With MVS, we obtain for orthorhombic CeAl (space group Cmcm) an average DOS within approximately ±0.2 eV of the Fermi level of 1.663 states/eV per atom, a spin polarization near the Fermi level of 64.22 % and a maximum local spin moment of 0.879 Bohr magnetons. Experiment gives CeAl (Cmcm) an ordered moment of 1.72 μB (for Ce, by neutron scattering, on a polycrystal). With SOGGA, we obtain for a (100) thin film of Nb₄SiBi₂ (about 10 Å thick (on the ordered crystal's own axes)) an average DOS within approximately ±0.2 eV of the Fermi level of 0.752 states/eV per atom. With r2SCAN meta-GGA, we obtain for the tetragonal MgTiIrPt(100) surface (space group I-4m2) (8.3 Å film) an average DOS within approximately ±0.2 eV of the Fermi level of 0.679 states/eV per atom. Calculations on the (001) surface of TaAl (space group I41/amd) (10.7 Å film) with r2SCAN meta-GGA yield an average DOS within approximately ±0.2 eV of the Fermi level of 0.515 states/eV per atom.